First-principles data

1. 1T-hafnium diselenide, 2D slab, 4-layer stack: DFT (LDA) electron affinity χ 5.4 eV
2. W2Se3S [Cm], 2D slab, 1L nanosheet: r2SCAN+D3(BJ) electron affinity χ 3.7 eV
3. Zn3Mg2Te5(100) surface [Imm2], 8.8 Å slab: DFT-PBEsol electron affinity χ 3.4 eV
4. TiZr2HfSe8 [P2/m], 2D slab, 1L nanosheet: rev-vdW-DF2 electron affinity χ 5.5 eV
5. NaRbHI(110) surface [P4mm], 12.3 Å slab: DFT-PBE electron affinity χ 1.5 eV
6. α-quartz silica(0001) surface [P3121], 9.1 Å slab: DFT (LDA) electron affinity χ 5.0 eV [experiment: SiO2 (amorphous): electron affinity = 0.9 eV (298 K)]
7. InGaNAs [R3m], (11-20) surface, 5.7 Å film: DFT (LDA) electron affinity χ 4.9 eV
8. BiSbSTe2 [R3m], 2D slab, 2-layer stack: PBE+D3 (remark: doubtful) electron affinity χ 4.1 eV
9. Cd3SSeTe [P3m1], (11-20) surface, 8.7 Å film: DFT-PBE electron affinity χ 4.1 eV
10. beta-GaSe [P63/mmc], sheet, 3 layers: PBE+D3(BJ) electron affinity χ 4.0 eV [experiment: GaSe (phase not stated): electron affinity = 3.35 eV]
11. 2H-MoTe2 [P63/mmc], sheet, 1 layer: DFT (LDA) electron affinity χ 4.0 eV [experiment: MoTe2 (P63/mmc): electron affinity = 4.14 eV (film, 5.6 nm, UPS valence edge combined with the Tauc gap)]
12. Ga2NP [P3m1], (11-20) surface, 7.1 Å film: DFT-PBEsol electron affinity χ 4.3 eV
13. Cd2SSe(11-20) surface [P3m1], 8.4 Å slab: DFT-r2SCAN electron affinity χ 4.1 eV
14. BiSb3Te6 [Cm], 2D slab, 2-layer stack: PBE+D4 (remark: doubtful) electron affinity χ 3.6 eV
15. Ga2TeSe, 2D slab: DFT-r2SCAN (remark: doubtful) electron affinity χ 3.5 eV
16. MoWO6 [Amm2], 2D slab, 2-layer stack: DFT-HSE06 (remark: doubtful) electron affinity χ 8.1 eV